compound  symmetry  case  method  remark  result  measured
MnPtO3  R3c  -  GGA-PBEsol  -  total magnetic moment per atom 0.0 μ_B/atom  -
CaCl2-type CaBr2  Pnnm  uniaxial [010] strain of +1%  GW (G0W0 from LDA)  -  calculated E_g^dir 6.783 eV  -
rock-salt InN  -  lattice parameters set to HfN values  GGA-PBEsol  -  bulk modulus K 286 GPa  InN (rock-salt, Fm-3m): bulk modulus = 163 GPa (high-pressure phase, zero-pressure value, energy-dispersive XRD)
LiAl7  P-6m2  -  MACE-MPA-0 (machine-learned potential)  -  elastic modulus C44 9.61 GPa; ν_H 0.386; longitudinal acoustic velocity (polycrystalline average) 5.982 km/s; polycrystalline transverse sound velocity 2.576 km/s; Debye temperature Θ_D from the average sound velocity 340.9 K  -
Ba2CoReO6  Fm-3m  -  GGA-PBE  -  ΔH_f -2.0 eV/atom  -
Ge2Si  P3m1  uniaxial [11-20] strain of -0.75%  HSE06@PBE  -  calculated energy band gap 0.9 eV  -
Ga4SbP3As2  Cm  +2% biaxial strain in the (001) plane  GGA-PBEsol  -  E(ε) − E(0) 4.040 meV atom⁻¹; average in-plane stress (tensile positive) 1.450 GPa  -
Cd2HfSnO6  R3  -  GGA-PBE  -  ρ_calc 7.592 g/cc; mean nearest-neighbour (NN) spacing 2.122 Å; lattice parameter a 5.640 Å; c 14.72 Å; avg. NN distance at the Sn site (6 neighbors) 2.116 Å  -
FeTa2O6  P42/mnm  spins ferromagnetic  PBEsol+U  -  total magnetic moment per atom 0.4 μ_B/atom  -
YSc4N5  C2/m  -3% (010) biaxial strain  GGA-PBE  -  lattice parameter a 10.47 Å; b lattice parameter 3.303 Å; c 7.742 Å; ρ_calc 4.828 g/cc; mean nearest-neighbour (NN) spacing 2.197 Å; min. Y–1NN distance 2.298 Å  -
zinc-blende GaSb  F-43m  -  GGA-PBE  -  hardness (Vickers, empirical estimate) 4.359 GPa; longitudinal acoustic velocity (polycrystalline average) 3.986 km/s; polycrystalline transverse sound velocity 2.333 km/s; Debye temperature Θ_D from the average sound velocity 247.9 K  microindentation hardness = 4.48 GPa, longitudinal speed of sound = 4.3 km/s, transverse speed of sound = 2.52 km/s, Debye temperature = 266 K
NiO  R-3m  -  WC  -  total magnetic moment per atom 0.0 μ_B/atom  -
Cd2Ge2SSeTe2  Pmm2  -  GGA-PBE  -  density of states N(E) averaged over approximately E_F ± 0.2 eV 0.025 states/eV per atom  -
Nb2ZrMoO8  Pmm2  uniaxial [010] strain of -3%  GGA-PBEsol  -  lattice parameter a 3.415 Å; b lattice parameter 3.567 Å; c 9.942 Å; ρ_calc 6.870 g/cc; mean nearest-neighbour (NN) spacing 2.091 Å; min. O–1NN distance 2.046 Å  -
HfZrO4  P-4m2  -1.5% biaxial strain in the (001) plane, other dimensions held  GGA-PBE  -  lowest q = 0 optical phonon frequency ν_opt (minus sign if imaginary) 96.58 cm-1  -
ordered MgCu2S1.5Se1.5  P3m1  -  r²SCAN  -  volume per atom 20 Å³ per atom  -
CuAlSb2P2  C2  lattice parameters set to CuAlAs2P2 values  r²SCAN  -  calculated E_g^dir 0.879 eV  -
TaNiAl2  I-4m2  uniaxial [110] strain of +3%  PW91  -  calculated energy band gap 0.0 eV  -
CSi3  P3m1  -  GGA-PBEsol  -  density of states N(E) averaged over approximately E_F ± 0.2 eV 0.193 states/eV per atom  -
SnPbSSe  R3m  -  GGA-PBE  -  ΔH_f -0.5 eV/atom  -
PtPdGa2  P4/mmm  lattice parameters set to PtNiGa2 values  GGA-PBEsol  -  mean nearest-neighbour (NN) spacing 2.584 Å; avg. NN distance at the Pd site (8 neighbors) 2.578 Å  -
KLaIrO4  I4mm  -  SevenNet-l3i5 (machine-learned potential)  -  volume per atom 14 Å³ per atom  -
ordered Ge1.5Si1.5N4  R3  +1.5% [0001]/[11-20] shear strain  AM05  -  calculated E_g^dir 3.154 eV  -
YAlO3  P3m1  -  SevenNet-l3i5 (machine-learned potential)  -  elastic modulus C44 39.57 GPa; ν_H 0.292; longitudinal acoustic velocity (polycrystalline average) 5.653 km/s; polycrystalline transverse sound velocity 3.064 km/s; Debye temperature Θ_D from the average sound velocity 437.4 K  YAlO3 (Pnma): longitudinal speed of sound = 8.127 km/s (isotropic value from measured K); YAlO3 (perovskite structure, Pnma): transverse speed of sound = 4.57 km/s (polycrystal)
GdCuPb  P6_3/mmc  -  GGA-PBE  -  ΔH_f -0.4 eV/atom  -
ordered MoSe1.5Te0.5  P3m1  uniaxial [11-20] strain of +2.4%  SevenNet-l3i5+D3(BJ) (machine-learned potential)  -  volume per atom 21 Å³ per atom  -
spinel CdGa2O4  Fd-3m  +1% uniaxial strain along [110]  HSE06@PBE  doubtful: the k-points may have missed a band edge, or a crossing of bands  calculated energy band gap 3.0 eV  unstrained CdGa2O4 (Fd-3m): band gap = 3.5 eV (powder, diffuse reflectance)
Mg3SeTe2  Imm2  -  PET-MAD-S 1.6 (machine-learned potential)  without LO-TO splitting  highest phonon wavenumber at q = 0 (without LO–TO splitting) 286 cm-1  -
Sr2TiMoO6  I4/m  -  vdW-DF2  -  density of states N(E) averaged over approximately E_F ± 0.2 eV 0.405 states/eV per atom; maximum spin magnetic moment on a single atom 0.000 μB  -
Pt3NiGe2Si2  Pm  +2.4% strain along the [001] axis, no transverse cell relaxation  revPBE  -  calculated energy band gap 0.0 eV  -
ordered Li2CdSn0.5Ge0.5S4  Pm  pressurized to 1 GPa  r²SCAN  -  volume per atom 22 Å³ per atom  -
ordered Si0.5Ge0.5  R-3m  -0.75% (0001) biaxial strain  Tersoff (force field)  -  E(ε) − E(0) 1.515 meV atom⁻¹; average in-plane stress (tensile positive) -1.536 GPa  -